formula; space group; system; measured; method; cell volume per atom [A^3/atom]
Cs4AuI2Cl; P2/m; -; -; r²SCAN+D3(BJ)-ATM+SOC; 50.5
Y10PN; P2/m; -; -; PET-OMAD-S (machine-learned potential); 27.6
Sr2Ru2NiIrAs4; C222; -3.6% biaxial strain in the (010) plane; -; PBEsol; 18.6
Mg2AsP7; P1; (001) in-plane biaxial strain of +2%; -; LDA; 20.0
zinc telluride; P6_422; (11-20) in-plane biaxial strain of -2.4%; unstrained ZnTe (F-43m): volume 28.22 Å³/atom (diffraction); HSE06; 25.4
BaPdTe; I41md; -; -; SevenNet-l3i5 (machine-learned potential); 30.4
Ti2CuGe; P4/mmm; -; -; HSE06; 14.8
TiPtS2Se2; P3m1; uniaxially strained by -3% along [1-100]; -; optB88-vdW; 20.9
TaPt2SSe5; P3m1; at 1 GPa; -; HSE06+D3(BJ); 19.3
ZnCdAl4O8; C2/m; -; -; PBEsol; 10.0
B4 magnesium selenide; -; (0001) in-plane biaxial strain of -1%; -; r²SCAN+D3(BJ)-ATM; 25.7
CaTl2SnSe4; I-42m; -; -; r²SCAN+rVV10; 28.6
CaO3; Aea2; +1.5% biaxial strain in the (001) plane; -; PBEsol; 12.1
Ga3Al2AsSb4; Imm2; uniaxially strained by +0.75% along [010]; -; HSE06; 27.9
GaAlAs2; P3m1; (0001) in-plane biaxial strain of +0.5%; -; GFN1-xTB (tight binding); 23.0
Fr2Na3Br4Cl; C2/m; -; -; r2SCAN; 35.2